First-principles data

[r²SCAN] monoclinic CdMnSe₂ in No. 6, +3% biaxial (100) strain at constant perpendicular cell length: nearest-neighbor distance averaged over all atoms = 2.611 Å, shortest Cd nearest-neighbour distance = 2.674 Å, maximum first-shell bond length around cadmium = 2.716 Å
[DFT-LDA] ilmenite magnesium metastannate: incompressibility = 164 GPa
[GW (G0W0 from PBE)] rock salt rubidium bromide in No. 225: calculated lowest direct band-gap energy E_dir = 7.003 eV; vs experiment: band gap = 7.4 eV (rocksalt)
[MACE-MPA-0 (machine-learned potential)] tetragonal RuCu₂Co₂ in No. 139: min. optical phonon freq. at Γ (imag. as negative) = 96.12 cm-1
[GGA-PBEsol] VAlO3 in R-3, -1.5% biaxial strain in the (0001) plane (remark: doubtful: the average over energy may be far from the value at the Fermi level itself, and can even change the other way): density of states within about 0.2 eV of the Fermi energy = 0.500 states/eV per atom
[GGA-PBEsol] monoclinic Na₆SiWO₈ in No. 3, -1% isotropic strain within the (100) plane: maximum first-shell bond length around tungsten = 1.877 Å, εzz (z normal to the (100) plane) = 0.520 %
[GGA-PBEsol] KTlI2 in P-3m1: hole effective mass mh* harmonically averaged over directions = 1.099 m_e, Hill-averaged shear modulus GH = 5.65 GPa, Hill-averaged Young's modulus = 15.02 GPa, elastic constant C11 = 18.29 GPa, elastic constant C12 = 12.31 GPa
[DFT-LDA] orthorhombic vanadium oxymonochloride (VOCl) in No. 59, -2.4% isotropic strain within the (001) plane: calculated band-gap energy = 0.00 eV; vs experiment: unstrained VOCl (orthorhombic layered oxyhalide (FeOCl type), Pmmn): band gap = 2.0 eV (optical absorption)